Computed values

rVV10 predicts that orthorhombic La2SeO5 in Aem2 has a calculated smallest direct gap of 3.106 eV.
HSE06 hybrid DFT predicts that tetragonal Al2GaBN4 in I-4 (at 8 GPa) has a calculated smallest direct gap of 4.385 eV.
DD-RSH-CAM gives hexagonal InY2RbS4 in P-6m2 a calculated smallest direct gap of 3.409 eV.
HSE06 hybrid DFT predicts that AuCuIn2Te4 in I-42m has a calculated smallest direct gap of 0.443 eV and a hole mass (harmonic mean over directions) of 0.125 m_e.
DD-PBE0 gives monoclinic wolframite NbScO4 a calculated smallest direct gap of 5.273 eV. Experimentally, NbScO4 (P2/c) has a band gap of 4.8 eV (monoclinic wolframite-type, powder, UV-vis diffuse reflectance).
vdW-DF2 gives rhombohedral HgCN2 in R-3m a calculated smallest direct gap of 0.583 eV.
HSEsol predicts that tetragonal ZnAu2SiO4 in I-4 (remark: doubtful) has a calculated smallest direct gap of 0.726 eV.
HISS gives triclinic AuAgN4Te2 in P-1 a calculated smallest direct gap of 1.240 eV.
HSE06 hybrid DFT gives orthorhombic Rb5H4Cl in Immm a calculated smallest direct gap of 4.225 eV, a shear modulus (Hill average) of 8.44 GPa, a Young's modulus (Hill average) of 20.64 GPa, a Poisson's ratio (Hill average) of 0.223, a longitudinal speed of sound in a polycrystal of 3.018 km/s and a transverse speed of sound in a polycrystal of 1.802 km/s.
HSE06 hybrid DFT predicts that tetragonal ZnBeSe2 in P-4m2 has a calculated smallest direct gap of 3.521 eV.
HSE06 hybrid DFT predicts that tetragonal Ga3InN4 in P-4m2 has a calculated smallest direct gap of 2.034 eV. When In0.25Ga0.75N (alloy, wurtzite, P63mc) is measured, the band gap is 2.71 eV (film, spectroscopic ellipsometry).
r2SCAN+D3(BJ) gives PbCl4 in I-42m (at 3 GPa) a calculated smallest direct gap of 1.617 eV.
LAK predicts that stannite ZnCu2GeSe4 in I-42m has a calculated smallest direct gap of 0.381 eV. In the lab, ZnCu2GeSe4 (I-4) shows a band gap of 1.38 eV (powder, diffuse reflectance).
HSE06 hybrid DFT predicts that trigonal Al2CaC2 in P-3m1 has a calculated smallest direct gap of 2.781 eV.
evGW@r2SCAN gives hexagonal KBrI2 in P6_3/mmc a calculated smallest direct gap of 4.704 eV.
M05 predicts that rhombohedral Sr2BN2Cl in R-3m has a calculated smallest direct gap of 5.311 eV.
B3LYP gives BaLa2ZnTe5 in I4/mcm a calculated smallest direct gap of 1.317 eV.
HSE06 hybrid DFT predicts that Na3HF2 in Immm (-1.6% uniaxial strain along [001]) has a calculated smallest direct gap of 6.966 eV.
r2SCAN0 predicts that Cd2Hg2ZnSe5 in R3m (+2.4% biaxial strain in the (10-10) plane, other dimensions held) (remark: doubtful: the step to a band edge, which was taken from another method's bands, may not hold here) has a calculated smallest direct gap of 1.295 eV.
RS-DDH gives CsZn2BO3Cl2 in R32 a calculated smallest direct gap of 8.087 eV.
GW (G0W0@HSE06) gives chalcopyrite CuGaS2 in I-42d a calculated smallest direct gap of 2.117 eV. When it is measured, the band gap is 2.4 eV (chalcopyrite).
HSE06 hybrid DFT gives orthorhombic Hg2MgSe2Te in Imm2 a calculated smallest direct gap of 0.870 eV.
optB88-vdW predicts that trigonal Al4In2P5Sb in P3m1 has a calculated smallest direct gap of 0.612 eV.
DFT (PBEsol) gives orthorhombic CdP2 in Pna2_1 (under uniaxial strain of -1.5% in the [010] direction) a calculated smallest direct gap of 1.713 eV. Measurements on unstrained CdP2 (P43212) find a band gap of 2.02 eV (single crystal, 293 K).
GAM gives orthorhombic ZnHg2CdTeS3 in Amm2 (under +2.25% shear between [010] and [001]) (remark: doubtful: the gap is so narrow that the bands may be crossed or inverted) a calculated smallest direct gap of 0.143 eV.
HSE06 hybrid DFT predicts that monoclinic SnAg2BaS2Se2 in C2 has a calculated smallest direct gap of 1.280 eV.
r2SCAN meta-GGA predicts that orthorhombic Al3Sc2N5 in Imm2 has a calculated smallest direct gap of 3.145 eV.
v2-sregTM gives Mg2Si in Fm-3m a calculated smallest direct gap of 2.217 eV. Experimentally, it has a smallest direct gap of 2.17 eV (roughly, at 77 K, by reflectivity).
DFT (PBEsol) gives hexagonal Al2GaP3 in P6_3mc a calculated smallest direct gap of 1.840 eV.
r2SCAN meta-GGA predicts that trigonal MgSr2H6 in P-3m1 has a calculated smallest direct gap of 3.732 eV.
HISS gives monoclinic In4Tl2KRbTe4 in C2/m (fixed RbKTl2Au4Te4 cell) a calculated smallest direct gap of 0.547 eV.
SCAN0 gives monoclinic AuBS2 in P2_1 a calculated smallest direct gap of 2.372 eV.